Within SOGGA, the In-Sn-Pb compound In2SnPb in I-4m2 (under uniaxial strain of +2% in the [010] direction) is found to have a mean atomic volume of 27 Å3/atom.
K2N3I in P4/mbm was studied in SevenNet-l3i5 (machine-learned potential), where its K_0 equals 17 GPa.
Within DFT-PBEsol, ordered Ba0.5Sr0.5ZrO3 in I-42m is found to have a frequency of the highest optical mode at Γ in the computed cell of 785.8 1/cm.
Within HISS+SOC, the Cu-Au-Sn compound CuAuSn in P42/mmc is found to have an electronic density of states near the Fermi level (within about 0.4 eV) of 0.303 states/eV per atom.
Within PET-MAD-S 1.6 (machine-learned potential), lead dioxide in I41/amd (+1.5% biaxial strain parallel to (100)) is found to have a mean atomic volume of 16 Å3/atom. When unstrained PbO2 (P42/mnm) is measured, the volume is 13.88 Å³/atom (diffraction).
the Ta-Co compound TaCo5 in Cmmm (at the lattice parameters of TaRh5) was studied in DFT-PBEsol, where its calculated VBM–CBM gap equals 0.0 eV.
Within DFT-PBEsol, lanthanum aluminum silicide (LaAl2Si2) in P-3m1 is found to have a mean atomic volume of 21 Å3/atom.
grumiplucite (Bi2HgS4) was studied in TPSS, where its calculated direct gap E_g,dir equals 1.489 eV. When it is measured, the band gap is 1.41 eV (powder, diffuse reflectance).
the Lu-Zr-In compound Lu2ZrIn in P4/mmm (at the lattice parameters of Sc2ZrIn) was studied in optB88-vdW (remark: doubtful), where its mean carrier speed at the Fermi energy equals 3.091 10⁵ m/s.
the Ca-Hf-Ir-Al compound CaHfIrAl in F-43m was studied in DFT-PBEsol, where its calculated direct gap E_g,dir equals 1.629 eV.
Within DFT-r2SCAN, TiIrAl3 in P3m1 is found to have an electronic density of states near the Fermi level (within about 0.2 eV) of 0.535 states/eV per atom, a direction-averaged Drude plasma frequency of 3.646 eV, a Drude plasma frequency for light polarized in the basal plane of 3.047 eV, a c-axis Drude plasma frequency of 4.617 eV, a ρ_0λ averaged over transport directions of 15.57 10⁻¹⁶ Ω m² and a ρλ perpendicular to the c-axis of 19.09 10⁻¹⁶ Ω m².
Within MACE-MPA-0 (machine-learned potential), lithium barium telluride (Li2BaTe2) in I4/mmm is found to have a mean atomic volume of 29 Å3/atom.
SrGa2Al4 in Cmmm was studied in DFT-PBEsol, where its electronic density of states near the Fermi level (within about 0.2 eV) equals 0.454 states/eV per atom, its shear modulus (VRH average) equals 17.33 GPa, its Young's modulus (Voigt–Reuss–Hill average) equals 47.44 GPa, its isotropic Poisson ratio (VRH) equals 0.369, its longitudinal sound speed in the polycrystalline material equals 4.524 km/s and its transverse elastic wave velocity in the polycrystal equals 2.063 km/s.
TiW2NbC4 in Pmm2 was studied in r2SCAN+SOC, where its mean atomic volume equals 10 Å3/atom.
Within PET-OMat-S (machine-learned potential), Al7P5As2 in R3m is found to have a mean atomic volume of 22 Å3/atom.
Within DFT (LDA), yttrium scandate in R3c is found to have a calculated VBM–CBM gap of 4.5 eV. Measurements on YScO3 (phase not stated) find a band gap of 5.8 eV (film, co-sputtered on Ge).
Within DFT-PBEsol, ordered Mg0.75Zn0.25O in P-6m2 (under uniaxial strain of +2% in the [11-20] direction) is found to have a calculated direct gap E_g,dir of 2.600 eV.
Within DFT-PBEsol, the Y-Cd-Cu compound YCdCu in I4mm is found to have a C13 of 68.75 GPa, a C33 of 98.11 GPa, a C44 of 36.62 GPa, a direction-averaged Drude plasma frequency of 4.860 eV, a Drude plasma frequency for light polarized in the basal plane of 4.938 eV and a c-axis Drude plasma frequency of 4.699 eV.
Heusler AlNi2Ta was studied in AM05, where its mean atomic volume equals 13 Å3/atom.
Within PET-OMat-S (machine-learned potential), the Hf-Ir-Au compound Hf4IrAu in P4/mmm (under uniaxial strain of +1% in the [001] direction) (remark: without LO-TO splitting) is found to have an ω_max(Γ) of 170 1/cm.
ruthenium palladium nickel silicide (RuPdNi2Si8) in P4/mmm was studied in DFT-HSE06, where its K_0 equals 168 GPa.
the Ba-Pt-Cu compound BaPt2Cu2 in I4/mmm was studied in SevenNet-0 (machine-learned potential), where its lowest q = 0 optical phonon frequency ν_opt (minus sign if imaginary) equals 14.21 1/cm.
hcp titanium (+1.5% shear deformation between [11-20] and [1-100]) was studied in PET-OMat-S (machine-learned potential), where its lowest q = 0 optical phonon frequency ν_opt (minus sign if imaginary) equals 96.30 1/cm.
CdAg2SiSe2S2 in Pc was studied in DFT-r2SCAN, where its hole conductivity effective mass (directional harmonic mean) equals 0.870 m_e, its frequency of the highest optical mode at Γ in the computed cell equals 504.3 1/cm and its mixing enthalpy with respect to Pmn21 Ag2CdSiS4 and Pmn21 Ag2CdSiSe4 equals 0.883 meV atom⁻¹.